Computed values

scandium tantalate (ScTaO₄) (#115), at 7.5 GPa | PBEsol | lattice constant a 3.455 Å | lattice constant c 5.055 Å | density 7.977 g/cm³ | mean distance to the nearest neighbour 2.009 Å | shortest distance from Ta to its first shell of neighbours 1.976 Å | longest distance from Ta to its first shell of neighbours 1.976 Å
Lu₂CoAl₈ (#123), at 3 GPa | PBEsol | lattice constant a 4.098 Å | lattice constant c 10.83 Å | density 5.704 g/cm³ | mean distance to the nearest neighbour 2.679 Å | shortest distance from Co to its first shell of neighbours 2.416 Å | longest distance from Co to its first shell of neighbours 2.416 Å
Ir2PtPdSi4 (Pm), +0.8% biaxial strain in the (001) plane | r2SCAN | lattice constant a 5.510 Å | lattice constant b 3.554 Å | lattice constant c 6.027 Å | density 11.23 g/cm³ | mean distance to the nearest neighbour 2.411 Å | shortest distance from Pt to its first shell of neighbours 2.442 Å
Ge₂Sb₂O₅ (#164) | rev-vdW-DF2 | lattice constant a 3.465 Å | lattice constant c 12.75 Å | density 5.871 g/cm³ | mean distance to the nearest neighbour 2.297 Å
In₆P₅As (#21), -1.2% biaxial strain in the (001) plane | r2SCAN | lattice constant a 5.868 Å | lattice constant b 17.59 Å | lattice constant c 6.015 Å | density 4.912 g/cm³ | mean distance to the nearest neighbour 2.555 Å | shortest distance from In to its first shell of neighbours 2.548 Å
tungsten trioxide (WO₃) (#129) | PBEsol | lattice constant a 5.338 Å | lattice constant c 3.913 Å | density 6.905 g/cm³ | mean distance to the nearest neighbour 1.837 Å [expt.: a = 5.25, c = 3.915 Å (α (tetragonal), phase stable 720 to 900 C); WO3 (P21/c): density 7.16 g/cm³ (specific gravity)]
MnFe₂Co (#47) | PBE | lattice constant a 2.815 Å | lattice constant b 4.014 Å | lattice constant c 4.028 Å | density 8.230 g/cm³ | mean distance to the nearest neighbour 2.451 Å | shortest distance from Mn to its first shell of neighbours 2.451 Å
Hf₃Zr₂N₅ (#139) | PBEsol | lattice constant a 3.191 Å | lattice constant c 22.62 Å | density 11.36 g/cm³ | mean distance to the nearest neighbour 2.240 Å | shortest distance from Hf to its first shell of neighbours 2.227 Å | longest distance from Hf to its first shell of neighbours 2.256 Å
C14 ScFe2 (P63/mmc), spins ferromagnetic | PBEsol | lattice constant a 4.823 Å | lattice constant c 7.920 Å | density 6.522 g/cm³ | mean distance to the nearest neighbour 2.543 Å [expt.: ScFe2 (P63/mmc): a = 4.974, c = 8.135 Å (300 K, powder XRD)]
HfZr₂O₆ (#71), at 4 GPa | PBEsol | lattice constant a 3.554 Å | lattice constant b 5.027 Å | lattice constant c 10.66 Å | density 7.966 g/cm³ | mean distance to the nearest neighbour 2.169 Å | shortest distance from O to its first shell of neighbours 2.164 Å
nantokite (copper(I) chloride) | PBEsol | lattice constant a 5.287 Å | density 4.451 g/cm³ | mean distance to the nearest neighbour 2.289 Å [expt.: a = 5.42 Å (ZnS type), density 4.136 g/cm³ (zincblende)]
Sc₃GaC (#221) | PBE | lattice constant a 4.483 Å | density 3.992 g/cm³ | mean distance to the nearest neighbour 2.427 Å [expt.: a = 4.47 Å (powder)]
Mg₈S₇Se (#156) | PBEsol | lattice constant a 4.025 Å | lattice constant c 26.19 Å | density 2.250 g/cm³ | mean distance to the nearest neighbour 2.452 Å | shortest distance from S to its first shell of neighbours 2.441 Å | longest distance from S to its first shell of neighbours 2.455 Å
lead tellurite (PbTeO₃) (#11), -1% uniaxial strain along [010] | r2SCAN | lattice constant a 4.428 Å | lattice constant b 5.594 Å | lattice constant c 7.135 Å | density 7.214 g/cm³ | mean distance to the nearest neighbour 2.000 Å | shortest distance from Pb to its first shell of neighbours 2.484 Å [expt.: unstrained PbTeO3 (cubic): density 7.39 g/cm³ (directly measured density)]
K₃MnB₂O₆ (#58) | PBE+U | lattice constant a 7.486 Å | lattice constant b 10.14 Å | lattice constant c 5.057 Å
WPF (#187) | rev-vdW-DF2 | lattice constant a 2.832 Å | lattice constant c 12.95 Å | density 8.632 g/cm³ | mean distance to the nearest neighbour 2.415 Å
NaMnVF6 (P42nm), -0.5% biaxial strain in the (001) plane | r2SCAN | lattice constant a 4.824 Å | lattice constant c 9.747 Å | density 3.557 g/cm³ | mean distance to the nearest neighbour 1.989 Å | shortest distance from F to its first shell of neighbours 1.930 Å | longest distance from F to its first shell of neighbours 2.484 Å
Cd₂Sn₂C₃ (#160) | PBEsol | lattice constant a 3.691 Å | lattice constant c 29.50 Å | density 7.130 g/cm³ | mean distance to the nearest neighbour 2.215 Å
HfTaSi₂ (#166) | PBEsol | lattice constant a 3.663 Å | lattice constant c 18.11 Å | density 9.841 g/cm³ | mean distance to the nearest neighbour 2.580 Å | shortest distance from Hf to its first shell of neighbours 2.636 Å | longest distance from Hf to its first shell of neighbours 2.636 Å
WRuO₄ (#113), +1% biaxial strain in the (001) plane | PBEsol | lattice constant a 4.806 Å | lattice constant c 5.610 Å | density 8.942 g/cm³ | mean distance to the nearest neighbour 1.941 Å | shortest distance from O to its first shell of neighbours 1.896 Å | longest distance from O to its first shell of neighbours 2.074 Å
YAlO3 (R32) | PBEsol | lattice constant a 5.332 Å | lattice constant c 13.80 Å | density 4.806 g/cm³ | mean distance to the nearest neighbour 2.010 Å [expt.: YAlO3 (orthorhombic perovskite, Pnma): density 5.35 g/cm³]
WRu₄Ir (#38) | PBEsol | lattice constant a 4.310 Å | lattice constant b 2.724 Å | lattice constant c 14.13 Å | density 15.62 g/cm³ | mean distance to the nearest neighbour 2.659 Å | shortest distance from W to its first shell of neighbours 2.651 Å
Hf₂TaGeO₈ (#25), at 1.5 GPa | PBEsol | lattice constant a 3.506 Å | lattice constant b 3.510 Å | lattice constant c 10.32 Å | density 9.661 g/cm³ | mean distance to the nearest neighbour 2.004 Å | shortest distance from O to its first shell of neighbours 1.938 Å
In₂AlAs₂Bi (#156), at 3 GPa | r2SCAN | lattice constant a 4.273 Å | lattice constant c 10.65 Å | density 6.066 g/cm³ | mean distance to the nearest neighbour 2.594 Å | mean distance from the Bi site to its 4 nearest neighbours 2.748 Å
TaVSi4 (P2), +2% biaxial strain in the (100) plane | LDA | lattice constant a 4.606 Å | lattice constant b 13.06 Å | lattice constant c 4.721 Å | density 6.996 g/cm³ | mean distance to the nearest neighbour 2.525 Å | shortest distance from Si to its first shell of neighbours 2.480 Å
AgCuAs₂S₂ (#31) | PBE | lattice constant a 3.886 Å | lattice constant b 11.88 Å | lattice constant c 5.692 Å | density 4.871 g/cm³ | mean distance to the nearest neighbour 2.325 Å
cobalt(II) oxide (CoO) (#36) | PBE | lattice constant a 3.197 Å | lattice constant c 5.297 Å | density 5.474 g/cm³ | mean distance to the nearest neighbour 1.935 Å [expt.: CoO (halite, Fm-3m): density 6.45 g/cm³ (calculated from molar volume)]
copper indium oxide (CuInO₂) (#156), +2% uniaxial strain along [0001] | PBEsol | lattice constant a 3.416 Å | lattice constant c 5.449 Å | density 6.344 g/cm³ | mean distance to the nearest neighbour 2.058 Å | shortest distance from O to its first shell of neighbours 2.001 Å | longest distance from O to its first shell of neighbours 2.218 Å
HfSnO₄ (#65), +1.6% biaxial strain in the (010) plane | PBEsol | lattice constant a 6.882 Å | lattice constant b 6.791 Å | lattice constant c 3.246 Å | density 7.907 g/cm³ | mean distance to the nearest neighbour 2.086 Å | shortest distance from Sn to its first shell of neighbours 2.091 Å
CaVBO₄ (#37) | PBE+U | lattice constant a 8.521 Å | lattice constant b 15.70 Å | lattice constant c 5.999 Å
lithium iron nitride (Li₃FeN₂) (#72), -1.2% uniaxial strain along [010] | PBEsol | lattice constant a 4.757 Å | lattice constant b 9.286 Å | lattice constant c 4.617 Å | density 3.409 g/cm³ | mean distance to the nearest neighbour 1.970 Å | shortest distance from N to its first shell of neighbours 1.885 Å [expt.: Li3FeN2 (Ibam): a = 4.872, b = 9.677, c = 4.792 Å (powder, X-ray diffraction, on the paper's own axes)]
SrCaZr2O6 (P4/mmm) | r2SCAN | lattice constant a 4.133 Å | lattice constant c 8.264 Å | density 4.779 g/cm³ | mean distance to the nearest neighbour 2.231 Å